{"compound": "Hf₂Sn₂S₇Se", "space_group": "No. 8", "system": "[001] axis strained uniaxially by +1%", "method": "SevenNet-l3i5 (machine-learned potential)", "mean atomic volume [Å³/atom]": 24.6}
{"compound": "Th₂Pd", "space_group": "No. 140", "measured": "volume = 26.55 Å³/atom (diffraction)", "method": "PBEsol", "mean atomic volume [Å³/atom]": 25.5}
{"compound": "NbWS₂Se₂", "space_group": "No. 156", "method": "LDA", "mean atomic volume [Å³/atom]": 18.9}
{"compound": "Si₂CGe", "space_group": "No. 160", "system": "[112̄0] axis strained uniaxially by +0.75%", "method": "PET-OMat-S (machine-learned potential)", "mean atomic volume [Å³/atom]": 15.4}